DFT results

monoclinic TaBiBa2O6, (010) plane strained biaxially by +1.5% by HLE16 => calculated band gap 2.99 eV; vs experiment: TaBiBa2O6 (R-3): band gap = 3.2 eV (film, 40 nm, optical absorption)
chalcopyrite AlAgSe2, uniaxial strain ε = +0.5% along [001] by DFT (r2SCAN) => calculated band gap 1.77 eV; vs experiment: unstrained AlAgSe2 (I-42d): band gap = 2.55 eV